Calculated properties

Co2Ag(10-10) slab (P-3m1, no. 164), 9.1 Å film; DFT-r2SCAN; magnetic moment 1.26 μ_B/atom
Hf4TiVN4 (Cm, no. 8); optB88-vdW; average DOS within approximately ±0.4 eV of the Fermi level 0.456 states/eV per atom
D019 MoIr3, manganese at the molybdenum position, 1 in 6; DFT-PBEsol; ΔE_sub 0.74 eV
Ag2CdSiSeTe3(010) slab (Cm, no. 8), 8.8 Å film; HISS+SOC; calculated energy gap 1.83 eV
BaAl2Sn2(100) slab (P4/nmm, no. 129), 10.1 Å film; r²SCAN+SOC; average DOS within approximately ±0.2 eV of the Fermi level 0.347 states/eV per atom
In4Ga2P5As (Pm); HSEsol; calculated largest eigenvalue gap in the neighborhood of the Fermi level 1.210 eV; calculated energy gap between occupied and unoccupied states 1.210 eV
chalcopyrite ZnSnAs2; DFT-PBEsol; calculated energy gap 0.00 eV; vs experimental value: band gap 0.7 eV (polycrystal, thermal gap from Arrhenius slope of high-temperature conductivity)
RuNi6Cu (P4/mmm, no. 123), neutral ruthenium monovacancy, 32-atom cell, from the pure elements; vdW-DF2 (remark: doubtful: it includes the strain energy of another functional's geometry); ΔE_f -0.57 eV
Cu2ZnGeTeSe3 (P1, no. 1); DFT-PBEsol; atomic volume 22.7 A^3/atom
HfTiVSe6 (Cm, no. 8), 2D sheet, 1 layer; HISS; magnetic moment 0.17 μ_B/atom
Cs2SnCl6(10-10) slab (P-3m1, no. 164), 18.7 Å film; DFT-HSE06; calculated min. direct gap 4.198 eV; vs experimental value: bulk Cs2SnCl6 (Fm-3m): optical gap 4.39 eV (powder, UV-vis absorption edge)
YMn2GeSi(100) slab (I4mm, no. 107), 5.8 Å film; DFT-HSE06; magnetic moment 1.31 μ_B/atom